DFT-r2SCAN predicts that NiAgIr2 (P4/mmm, no. 123) has an energy of formation of 0.45 eV per atom. DFT-PBEsol gives ZrVN2 (R-3m, no. 166) an energy of formation of -1.51 eV per atom. PET-MAD-S 1.6 (machine-learned potential) predicts that Zr2P2S (P-3m1) has an energy of formation of -1.09 eV per atom. DFT (LDA) gives Pb2ZnSTe2 (P-3m1, no. 164) (remark: doubtful: it includes the strain energy of another functional's geometry) an energy of formation of -0.34 eV per atom. DFT-PBE gives rhombohedral YOF (R-3m) an energy of formation of -3.89 eV per atom. Measurements on YOF (R-3m) find a formation enthalpy of -4.266 eV/atom (powder, 298 K, oxide melt drop solution calorimetry). DFT-PBEsol gives ordered Cd0.5Zn0.5S0.5Se0.5 (P3m1, no. 156) an energy of formation of -0.65 eV per atom. DFT-PBEsol predicts that TaGa3 (I4/mmm) has an energy of formation of -0.23 eV per atom. DFT-PBEsol predicts that Mg3ZnSe4 (Cm) has an energy of formation of -1.07 eV per atom. DFT-PBEsol gives K4Cl3F (Pm-3m, no. 221) an energy of formation of -2.12 eV per atom. DFT-PBEsol predicts that In2Ni (I4/mcm, no. 140) has an energy of formation of -0.15 eV per atom. MACE-MPA-0 (machine-learned potential) predicts that ordered Sc0.5In0.5N (P4/nmm, no. 129) has an energy of formation of -0.81 eV per atom. DFT-PBE predicts that W5Ti3 (R32, no. 155) (remark: doubtful: it includes the strain energy of another functional's geometry) has an energy of formation of 0.08 eV per atom. DFT-PBEsol predicts that famatinite Cu3SbS4 (I-42m, no. 121) has an energy of formation of -0.27 eV per atom. Measurements on it find a formation enthalpy of -248 kJ/mol (powder, 298 K, EMF). DFT-PBEsol gives LaIn2 (P6_3/mmc, no. 194) an energy of formation of -0.55 eV per atom. DFT-r2SCAN predicts that ordered Ga0.5Al0.5Sb (C222, no. 21) has an energy of formation of 0.08 eV per atom. PET-MAD-S 1.6 (machine-learned potential) gives ordered W0.25Mo0.75 (P4/mmm, no. 123) an energy of formation of 0.00 eV per atom.